First-principles data

C2H18CdN2O12S2 in P-1; HSE06+BSE; binding energy of the lowest Q = 0 exciton 1.446 eV; lowest optically allowed excitonic transition energy 5.577 eV; RI at 589 nm (incl. excitons) 1.611
CdMg4Se3Te2 in Cm; hybrid DFT (HSE06); computed Eg 2.40 eV
BiIrO8Tl2 in Cmmm; SCAN+rVV10; DOS within ~0.4 eV of EF 0.147 states/eV per atom; near-EF spin polarization 34.04 %; maximum local spin moment 1.046 μB
FeCo5Ge3 in P63/mcm; DFT-PBEsol; total magnetic moment per atom 0.50 μ_B/atom
Co2MnSn in Fm-3m; OFR2; total magnetic moment per atom 1.26 μ_B/atom [experiment: saturation moment per atom = 1.27 μB (saturation magnetisation)]
InMn4NiSe8 in F-43m; DFT-PBEsol; wavenumber of the lowest-lying optical phonon at the Brillouin zone centre (negative if imaginary) 65.99 cm^-1
O6Pb2TiW in C2/m; hybrid DFT (HSE06); Debye temperature ΘD from the average sound velocity 265.9 K
Sr3Bi2O4Te2 in R-3m; rVV10 (remark: without LO-TO splitting); top zone-centre optical mode 386 cm^-1